DFT results

Zr₄Rh₄SbAs₃ in P4̄3m by DFT-HSE06 -> computed bandgap energy 1.61 eV
Sn₂Pb₃STe₄ in C2/m by DFT-PBEsol -> computed bandgap energy 0.15 eV
C₆H₅IN₂ in P1̄ by HISS -> computed bandgap energy 2.47 eV
BPH₅Br in Cmc2₁ by DFT (LDA) -> computed bandgap energy 4.55 eV
C₄H₆N₄O₃S₂ in P1̄ by HSE06+D3(BJ) -> computed bandgap energy 4.42 eV
α-CF₄ in C2/c, +1.5% (001) biaxial strain by evGW0@r2SCAN -> computed bandgap energy 15.16 eV
Heusler FeCo₂Ga by DFT-HSE06 -> computed bandgap energy 0.00 eV [measured: band gap = 0 eV (metallic, no gap)]
Ge₃O₄ in Pbam, [100]–[010] shear strain: +3.38% by DFT-HSE06 -> computed bandgap energy 2.25 eV